Calculations on cuprite (Cu₂O) ((001)-plane biaxial strain: +1.5%) with BLYP yield an atomic volume of 13.9 Å3/atom. In the lab, unstrained Cu2O (Pn-3m) shows a volume of 12.97 Å³/atom (diffraction).